| Compound | Space group | observed | Theory | Result |
|---|---|---|---|---|
| Mn2AsF | P4/mmm, tetragonal | - | r2SCAN meta-GGA | maximum atomic magnetic moment μ_max 3.97 μ_B; volume magnetization μ0M 0.00 T; abs((N_↑ − N_↓)/(N_↑ + N_↓)) at EF 0.0 %; FM stabilisation energy against the most favourable competing order -150 meV per magnetic atom |
| CrNbO4 | Cmmm, orthorhombic | - | r2SCAN meta-GGA | maximum atomic magnetic moment μ_max 2.41 μ_B; volume magnetization μ0M 0.00 T; FM stabilisation energy against the most favourable competing order -5 meV per magnetic atom |
| Li5Mn2N4 | P-42m, tetragonal | - | r2SCAN meta-GGA | maximum atomic magnetic moment μ_max 3.86 μ_B; volume magnetization μ0M 0.00 T |
| NaMnP | Pnma, orthorhombic | NaMnP (P4/nmm): ordered moment = 3.63 μB (powder, for Mn, 15 K, neutron diffraction) | r2SCAN meta-GGA | maximum atomic magnetic moment μ_max 3.92 μ_B; volume magnetization μ0M 0.00 T; FM stabilisation energy against the most favourable competing order -373 meV per magnetic atom |
| Co6H | C2/m, monoclinic | - | r2SCAN meta-GGA | maximum atomic magnetic moment μ_max 1.99 μ_B; abs((N_↑ − N_↓)/(N_↑ + N_↓)) at EF 66 %; FM stabilisation energy against the most favourable competing order 213 meV per magnetic atom |
| Cr3HC2O2 | P-6m2, hexagonal | - | DFT (PBE) | maximum atomic magnetic moment μ_max 1.03 μ_B; volume magnetization μ0M 0.00 T; abs((N_↑ − N_↓)/(N_↑ + N_↓)) at EF 0.0 %; FM stabilisation energy against the most favourable competing order -64 meV per magnetic atom |
| Ni2In-type MnFeGe | - | - | DFT (PBE) | maximum atomic magnetic moment μ_max 2.72 μ_B; volume magnetization μ0M 0.00 T; abs((N_↑ − N_↓)/(N_↑ + N_↓)) at EF 0.0 %; FM stabilisation energy against the most favourable competing order -6 meV per magnetic atom |
| Ag3Fe5O9 | Cm, monoclinic | - | r2SCAN meta-GGA | maximum atomic magnetic moment μ_max 3.86 μ_B; volume magnetization μ0M 0.28 T; FM stabilisation energy against the most favourable competing order -147 meV per magnetic atom |
| FeAlF6 | Fm-3m, cubic | - | r2SCAN+U | maximum atomic magnetic moment μ_max 4.14 μ_B; volume magnetization μ0M 0.00 T; FM stabilisation energy against the most favourable competing order -4.4 meV per magnetic atom |
| CsCeNi4As4 | P4/mmm, tetragonal | - | r2SCAN meta-GGA | maximum atomic magnetic moment μ_max 0.88 μ_B; abs((N_↑ − N_↓)/(N_↑ + N_↓)) at EF 2 % |
| La2HgMnO6 | P21/c, monoclinic | - | DFT (PBE) | maximum atomic magnetic moment μ_max 2.42 μ_B; volume magnetization μ0M 0.00 T; FM stabilisation energy against the most favourable competing order -1 meV per magnetic atom |
| Cs2Co2O5 | P63, hexagonal | - | r2SCAN+U | maximum atomic magnetic moment μ_max 2.79 μ_B; volume magnetization μ0M 0.00 T; FM stabilisation energy against the most favourable competing order -441 meV per magnetic atom |